First-principles data

ScCu₂O₄ in I4₁/a, tetragonal / MACE-MPA-0 (machine-learned potential) / single-crystal elastic constant C44: 52.71 GPa / ν (Hill average): 0.336 / longitudinal sound speed in the polycrystalline material: 6.758 km s⁻¹ / isotropic aggregate VS: 3.361 km s⁻¹ / θD from the mean sound velocity: 518.1 K
Al₃Y₃AgCuIn in P6̄, hexagonal / PET-MAD-S 1.6 (machine-learned potential) / single-crystal elastic constant C44: 64.53 GPa / ν (Hill average): 0.255 / longitudinal sound speed in the polycrystalline material: 4.994 km s⁻¹ / isotropic aggregate VS: 2.865 km s⁻¹ / θD from the mean sound velocity: 342.5 K
TaWNb₂Si₄As₄ in I4mm, tetragonal, on the lattice of TaWNb2Si4P4 / PET-OMat-S (machine-learned potential) / single-crystal elastic constant C44: 114.8 GPa / ν (Hill average): 0.266 / longitudinal sound speed in the polycrystalline material: 6.496 km s⁻¹ / isotropic aggregate VS: 3.666 km s⁻¹ / θD from the mean sound velocity: 492.2 K
Ga₇AlP₄Sb₄ in R3m, rhombohedral / SevenNet-l3i5 (machine-learned potential) / single-crystal elastic constant C44: 25.90 GPa / ν (Hill average): 0.287 / empirically predicted hardness HV: 4.148 GPa / longitudinal sound speed in the polycrystalline material: 4.434 km s⁻¹ / isotropic aggregate VS: 2.421 km s⁻¹ / θD from the mean sound velocity: 275.2 K
RhCo₂Ir₂Al₅ in P4/mmm, tetragonal, on the lattice of RhCo2Ni2Al5 / MACE-MPA-0 (machine-learned potential) / single-crystal elastic constant C44: 156.6 GPa / ν (Hill average): 0.291 / longitudinal sound speed in the polycrystalline material: 6.966 km s⁻¹ / isotropic aggregate VS: 3.783 km s⁻¹ / θD from the mean sound velocity: 546.4 K
CoNiAl₄O₈ in F4̄3m, cubic / DFT (PBEsol) (remark: not the ground state) / single-crystal elastic constant C44: 105.2 GPa / largest atomic spin magnetic moment: 2.454 μ_B / ν (Hill average): 0.346 / longitudinal sound speed in the polycrystalline material: 8.195 km s⁻¹ / isotropic aggregate VS: 3.975 km s⁻¹ / θD from the mean sound velocity: 629.7 K
Co2Se3 in R-3 / PET-OMat-S (machine-learned potential) / single-crystal elastic constant C44: 41.28 GPa / ν (Hill average): 0.256 / longitudinal sound speed in the polycrystalline material: 4.207 km s⁻¹ / isotropic aggregate VS: 2.409 km s⁻¹ / θD from the mean sound velocity: 310.2 K
Pt₃Mg in I4/mmm, tetragonal / EAM (force field) / single-crystal elastic constant C44: 60.84 GPa / ν (Hill average): 0.405 / longitudinal sound speed in the polycrystalline material: 4.166 km s⁻¹ / isotropic aggregate VS: 1.668 km s⁻¹ / θD from the mean sound velocity: 225.1 K
KCuH₃ in I4/mmm, tetragonal, on the lattice of KAuH3 / DFT (r2SCAN) / single-crystal elastic constant C44: 12.20 GPa / ν (Hill average): 0.042 / longitudinal sound speed in the polycrystalline material: 2.850 km s⁻¹ / isotropic aggregate VS: 1.971 km s⁻¹ / θD from the mean sound velocity: 262.7 K
U₂SbN₂ in P3̄m1, trigonal / DFT (r2SCAN) (remark: doubtful) / single-crystal elastic constant C44: 81.00 GPa / ν (Hill average): 0.257 / longitudinal sound speed in the polycrystalline material: 4.106 km s⁻¹ / isotropic aggregate VS: 2.349 km s⁻¹ / θD from the mean sound velocity: 290.2 K
FeTi₂Si₂ in P4/mbm, tetragonal / PET-OMat-S (machine-learned potential) / single-crystal elastic constant C44: 130.6 GPa / ν (Hill average): 0.255 / longitudinal sound speed in the polycrystalline material: 7.367 km s⁻¹ / isotropic aggregate VS: 4.228 km s⁻¹ / θD from the mean sound velocity: 580.5 K
Rb₂Cd₂AsBi in P4mm, tetragonal / DFT (PBEsol) / single-crystal elastic constant C44: 9.04 GPa / ν (Hill average): 0.263 / longitudinal sound speed in the polycrystalline material: 2.556 km s⁻¹ / isotropic aggregate VS: 1.449 km s⁻¹ / θD from the mean sound velocity: 151.3 K
LaRhGa4Si2 in P4/mmm / PET-MAD-S 1.6 (machine-learned potential) / single-crystal elastic constant C44: 53.43 GPa / ν (Hill average): 0.292 / longitudinal sound speed in the polycrystalline material: 4.853 km s⁻¹ / isotropic aggregate VS: 2.630 km s⁻¹ / θD from the mean sound velocity: 333.3 K
NiPt₃ in Pm3̄m, cubic, on the lattice of NiCd3 / DFT (PBEsol) / single-crystal elastic constant C44: 30.23 GPa / largest atomic spin magnetic moment: 0.915 μ_B / ν (Hill average): 0.303 / longitudinal sound speed in the polycrystalline material: 2.640 km s⁻¹ / isotropic aggregate VS: 1.404 km s⁻¹ / θD from the mean sound velocity: 181.1 K
Ag₃CuAl₄Te₈ in P4̄, tetragonal / PET-OMat-S+D3(BJ) (machine-learned potential) / single-crystal elastic constant C44: 22.53 GPa / ν (Hill average): 0.354 / longitudinal sound speed in the polycrystalline material: 3.667 km s⁻¹ / isotropic aggregate VS: 1.744 km s⁻¹ / θD from the mean sound velocity: 189.6 K
Rb₅RhTeO₂ in P4/mmm, tetragonal, on the lattice of Rb5RhSeO2 / SevenNet-l3i5+D3(BJ) (machine-learned potential) / single-crystal elastic constant C44: 7.27 GPa / ν (Hill average): 0.332 / longitudinal sound speed in the polycrystalline material: 3.182 km s⁻¹ / isotropic aggregate VS: 1.597 km s⁻¹ / θD from the mean sound velocity: 168.1 K
ferrous sulfide in P6₃/mmc, hexagonal / SevenNet-0 (machine-learned potential) / single-crystal elastic constant C44: 59.63 GPa / ν (Hill average): 0.301 / longitudinal sound speed in the polycrystalline material: 4.875 km s⁻¹ / isotropic aggregate VS: 2.601 km s⁻¹ / θD from the mean sound velocity: 372.8 K [expt.: FeS (tetragonal anti-PbO type, P4/nmm): Debye temperature = 257 K (single crystal, calorimetric, relaxation calorimetry)]
In₄P₃Bi in I4̄2m, tetragonal / DFT (PBEsol) / single-crystal elastic constant C44: 34.23 GPa / ν (Hill average): 0.300 / longitudinal sound speed in the polycrystalline material: 4.017 km s⁻¹ / isotropic aggregate VS: 2.147 km s⁻¹ / θD from the mean sound velocity: 235.0 K
ScAuHg in P4/mmm, tetragonal / PET-OMAD-S (machine-learned potential) / single-crystal elastic constant C44: 41.94 GPa / ν (Hill average): 0.357
ordered Ta₃W₀.₅Mo₀.₅ in I4/mmm, tetragonal / PET-OMAD-S (machine-learned potential) / single-crystal elastic constant C44: 47.18 GPa / ν (Hill average): 0.391 / longitudinal sound speed in the polycrystalline material: 3.930 km s⁻¹ / isotropic aggregate VS: 1.663 km s⁻¹ / θD from the mean sound velocity: 217.4 K
Rb₃MnCl₅ in I4/mcm, tetragonal / DFT (PBEsol) / single-crystal elastic constant C44: 11.12 GPa / largest atomic spin magnetic moment: 4.201 μ_B / ν (Hill average): 0.264 / longitudinal sound speed in the polycrystalline material: 2.870 km s⁻¹ / isotropic aggregate VS: 1.626 km s⁻¹ / θD from the mean sound velocity: 173.0 K
Zr5Zn4Al in P4/mmm / PET-MAD-S 1.6 (machine-learned potential) / single-crystal elastic constant C44: 63.23 GPa / ν (Hill average): 0.358 / longitudinal sound speed in the polycrystalline material: 4.747 km s⁻¹ / isotropic aggregate VS: 2.235 km s⁻¹ / θD from the mean sound velocity: 283.1 K
In₅BP₃Sb₃ in P3m1, trigonal / DFT (PBEsol) / single-crystal elastic constant C44: 22.20 GPa / ν (Hill average): 0.293 / empirically predicted hardness HV: 4.127 GPa / longitudinal sound speed in the polycrystalline material: 4.186 km s⁻¹ / isotropic aggregate VS: 2.264 km s⁻¹ / θD from the mean sound velocity: 250.5 K
TiVGe in P6̄2m, hexagonal / PET-OMat-S (machine-learned potential) / single-crystal elastic constant C44: 85.08 GPa / ν (Hill average): 0.309 / longitudinal sound speed in the polycrystalline material: 6.197 km s⁻¹ / isotropic aggregate VS: 3.259 km s⁻¹ / θD from the mean sound velocity: 437.3 K